Q: What does DFT-HSE06 give for aluminum substituting for germanium (AlGe) (site 3 of 3) in LiCo6Ge6 (space group #162) (substituted fraction x = 1/18)?
A: The electronic density of states near the Fermi level (within about 0.4 eV) is 0.278 states/eV per atom.

Task: estimate the DFT-r2SCAN result for the (11-20) surface of SrAlSiH (space group P3m1) (16.8 Å film).
Answer: CBM depth below vacuum 3.3 eV

Q: What does HISS+SOC give for chalcopyrite cadmium silicon diphosphide(110) (18.0 Å thin film)?
A: The computed bandgap energy is 2.1 eV.
As measured, bulk CdSiP2 (I-42d) has a band gap of 2.2 eV.

Q: What does r2SCAN+SOC give for ordered InP0.5As0.5 (space group #29) (remark: doubtful: it includes the strain energy of another functional's geometry)?
A: The heat of formation is -0.3 eV atom⁻¹.

Task: estimate the r2SCAN-L result for a sheet of SnPtS3Se (space group Cm) (3 layers).
Answer: computed minimum direct band gap 1.393 eV

Q: What does LAK give for a neutral vacancy on the aluminum sublattice (VAl) in Al2BAs3 (space group #119) (pure-element reservoirs, 30-atom supercell) (remark: doubtful: it includes the strain energy of another functional's geometry)?
A: The defect formation energy is 3.0 eV.

Q: What does DFT-r2SCAN give for arsenic substituting for selenium (AsSe) (site 2 of 3) in a sheet of ordered MoS0.5Se1.5 (substituted fraction x = 1/18)?
A: The lattice parameter along the a axis is 3.282 angstrom, the cell parameter along the b axis is 5.679 angstrom, the distance between the outermost atomic planes is 3.398 angstrom, the average distance from the dopant site to its 3 nearest neighbors is 2.556 angstrom and the areal strain based on area per atom is -0.177 %.

Task: estimate the optB88-vdW result for Ca2AuGe2(010) (space group #12) (4.4 Å thin film).
Answer: vacuum work function 3.2 eV

Task: estimate the HISS result for V4Rh(001) (space group #12) (10.5 Å thin film).
Answer: vacuum work function 3.9 eV

Task: estimate the DFT (LDA) result for YSc2Al3N6 (space group #10) (remark: doubtful: it includes the strain energy of another functional's geometry).
Answer: ΔE_mix vs. P2/m YSc5N6 and P2/m YAl5N6 158.7 meV per atom

Q: What does DFT-PBEsol give for YHf2N3 (space group #12)?
A: The electronic density of states near the Fermi level (within about 0.4 eV) is 0.243 states/eV per atom.

Q: What does DFT-r2SCAN give for gallium substituting for palladium (GaPd) in δ-Pd2Al3 (substituted fraction x = 1/12)?
A: The average distance from the dopant site to its 11 nearest neighbors is 2.746 angstrom and the volumetric strain based on volume per atom is 0.814 %.

Q: What does DFT-HSE06 give for a neutral gallium-on-manganese antisite (GaMn) in Mg2MnGaN4 (space group #31) (periodic cell with 32 atoms)?
A: The computed energy gap between occupied and unoccupied states is 0.714 eV, the cell spin magnetic moment is 4 μ_B and the highest spin magnetic moment among all atomic sites is 1.865 μ_B.

Task: estimate the r2SCAN+D3(BJ) result for W3S4Te2 (space group Cm).
Answer: average volume per atom 20 Å³/atom

Q: What does DFT-PBEsol give for a neutral vacancy on the calcium sublattice (VCa) (12-fold site) in Ca3Au2Zn2Sb4 (space group #164) (periodic cell with 44 atoms)?
A: The electronic density of states near the Fermi level (within about 0.4 eV) is 0.179 states/eV per atom.

Q: What does PET-OMat-S (machine-learned potential) give for LaYPt4Ni6 (space group Immm)?
A: The polycrystalline transverse sound velocity is 2.348 km/s and the Debye temperature from elastic constants is 310.7 K.